Experimentally, Cr2Se3 (R-3) has an ordered moment of 2.6 μB (for Cr, 6.5 K, quoted from the magnetic structure study of Adachi et al.). We ran DFT (r2SCAN) on trigonal chromium selenide (Cr2Se3) (P-31c) and found that its density of states within about 0.4 eV of the Fermi energy is 0.161 states/eV per atom, its degree of spin polarisation around EF is 89.20 % and its largest on-site spin moment is 3.245 μ_B.
When tetragonal Pb2LiCuS2F2 (P-4m2) (-1.2% biaxial strain parallel to (001)) is calculated with CHGNet 0.3.0+D3(BJ) (machine-learned potential), the volume per atom is 17 Å3/atom.
When monoclinic SbTeSe3 (P21/m) (under 1.5 GPa) is calculated with hybrid DFT (HSE06) (remark: doubtful: the cell's symmetry or starting geometry may have kept it from a lower structure), the density of states within about 0.2 eV of the Fermi energy is 0.310 states/eV per atom.
When monoclinic titanium tungsten nickel silicide (TiW2NiSi4) (Pm) is calculated with DFT (r2SCAN), the shortest Ti–neighbor distance in the first coordination shell is 2.548 Å and the longest center-to-vertex distance in the Ti coordination polyhedron is 2.704 Å.
When orthorhombic cadmium mercury sulfide (Cd3HgS4) (Pmm2) is calculated with hybrid DFT (HSE06), the theoretical smallest direct gap is 1.641 eV.
When triclinic SrAsP2 (P-1) is calculated with TASK, the orientationally averaged effective hole mass (harmonic average) is 0.556 m_0.
We ran hybrid DFT (HSE06) on orthorhombic EuZnIn intermetallic (Imm2) and found that its density of states within about 0.2 eV of the Fermi energy is 0.297 states/eV per atom, its degree of spin polarisation around EF is 29.84 % and its largest on-site spin moment is 7.040 μ_B.
We ran HISS on trigonal FePb2C6P6 (P-3) and found that its electron effective mass is 0.43 m_0.
We ran hybrid DFT (HSE06) on triclinic MnPd4Au intermetallic (P-1) and found that its theoretical bandgap is 0.0 eV.
We ran HSE06+D3 on ZrTi3Se12 (Cm) (+1% uniaxial strain along [100], other dimensions held) and found that its theoretical smallest direct gap is 0.875 eV, its E_strained − E_unstrained is 0.504 meV per atom and its uniaxial stress (tension positive) is 0.936 GPa.
When rhombohedral KScSSe (R3m) is calculated with DFT (LDA), the C33 is 95.35 GPa, the C44 is 35.93 GPa, the Poisson's ratio (Hill) is 0.241, the longitudinal acoustic velocity (polycrystalline average) is 5.330 km s⁻¹, the shear sound speed (polycrystalline) is 3.114 km s⁻¹ and the θD from elastic constants is 362.1 K.
When K2CdSiTe4 (I-42m) (I-42m order with 100% unlike pairs) is calculated with hybrid DFT (HSE06), the volume per atom is 34 Å3/atom.
When ZrWS3Se (Pm) is calculated with rev-vdW-DF2, the density of states within about 0.2 eV of the Fermi energy is 0.524 states/eV per atom.
In experiments on Ni0.5Pt0.5 (alloy, Fm-3m), the ordered moment is 0.28 μB (for Ni, magnetic diffuse neutron scattering). When PtNi (R-3m) (spins alternating (10-11) planes) is calculated with DFT (r2SCAN), the density of states within about 0.4 eV of the Fermi energy is 1.107 states/eV per atom and the largest on-site spin moment is 0.841 μ_B.
We ran PBEsol+D3(BJ) on monoclinic Ga8Te5Se3 (Pm) (Pm-type order, 53% pairs of dissimilar atoms) (remark: doubtful: it includes the strain energy of another functional's geometry) and found that its energy relative to the Pm ordering with 36% unlike pairs is -7.001 meV per atom.
We ran MACE-MPA-0 (machine-learned potential) on NbNi6Ge6 (P6/mmm) and found that its GH is 68.85 GPa, its E_VRH is 180.0 GPa, its C11 is 236.3 GPa, its C12 is 111.8 GPa, its C13 is 94.05 GPa and its C33 is 339.0 GPa.
When rhombohedral Mg2Zn3Se3Te2 (R3m) (under 1 GPa) is calculated with evGW0@PBEsol, the theoretical smallest direct gap is 1.686 eV.
We ran DFT (r2SCAN) on orthorhombic hafnium zirconium nitride (HfZr2N) (Immm) (ε_biax = +1.5% in the (001) plane, all other strains zero) and found that its mean nearest-neighbour distance is 2.250 Å, its shortest Zr–neighbor distance in the first coordination shell is 2.283 Å and its longest center-to-vertex distance in the Zr coordination polyhedron is 2.283 Å.
We ran optB86b-vdW on tetragonal Mg4LaIn3 intermetallic (P4/mmm) and found that its volume per atom is 26 Å3/atom.
We ran DFT-PBEsol on Ca2AgAuAs2 (Pmmn) and found that its theoretical bandgap is 0.0 eV.
When hexagonal RbPbBi intermetallic (P63mc) (+2% biaxial strain parallel to (11-20)) is calculated with PBE0, the theoretical smallest direct gap is 1.078 eV.
When monoclinic yttrium aluminum silicide (Y2Al3Si2) (C2/m) (-1.2% biaxial strain parallel to (100)) is calculated with DFT (r2SCAN), the density of states within about 0.2 eV of the Fermi energy is 0.279 states/eV per atom, the E_strained − E_unstrained is 3.894 meV per atom and the mean biaxial stress (tension positive) is -2.705 GPa.
When orthorhombic MoCu intermetallic (Pmma) is calculated with vdW-DF3-opt1, the volume per atom is 13 Å3/atom.
We ran hybrid DFT (HSE06) on tetragonal CdIr2Ga2 intermetallic (P4/mbm) and found that its density of states within about 0.2 eV of the Fermi energy is 0.198 states/eV per atom.
We ran PBEsol+DMFT on rhombohedral MnCr2SiSe6 (R3) and found that its long-time d-shell moment in the paramagnet (maximum over sites) is 4.343 μ_B and its highest instantaneous on-site magnetic moment of the d electrons is 4.402 μ_B.
We ran PBEsol+DMFT on tetragonal Nb7Ti intermetallic (I4/mmm) and found that its long-time d-shell moment in the paramagnet (maximum over sites) is 0.261 μ_B, its highest instantaneous on-site magnetic moment of the d electrons is 1.750 μ_B and its QP mass enhancement is 1.139.
When trigonal barium strontium niobium oxide (Ba3SrNb2O9) (P-3m1) (+6.75% [0001]/[11-20] shear strain) is calculated with MGGAC (remark: doubtful), the electron effective mass is 0.90 m_0.
When Mg2Al2Se5 (P-3m1) is calculated with HSE06+D3, the theoretical bandgap is 2.2 eV.
In experiments on CoPt3 (Pm-3m), the volume is 14.06 Å³/atom (diffraction). When tetragonal CoPt3 intermetallic (I4/mmm) is calculated with DFT (LDA), the volume per atom is 14 Å3/atom.
When tetragonal Ca2LaIn9 intermetallic (I4/mmm) (I4/mmm-type order, 56% pairs of dissimilar atoms) is calculated with hybrid DFT (HSE06), the theoretical bandgap is 0.0 eV.
When tetragonal Os2PO5 (I41/amd) (uniaxial [001] strain of -2%) is calculated with DFT (r2SCAN), the density of states within about 0.4 eV of the Fermi energy is 0.105 states/eV per atom and the uniaxial stress (tension positive) is -2.775 GPa.
We ran rVV10 on orthorhombic MnPt2Al intermetallic (Cmmm) (+3% biaxial strain parallel to (010)) (remark: not the ground state) and found that its theoretical bandgap is 0.0 eV.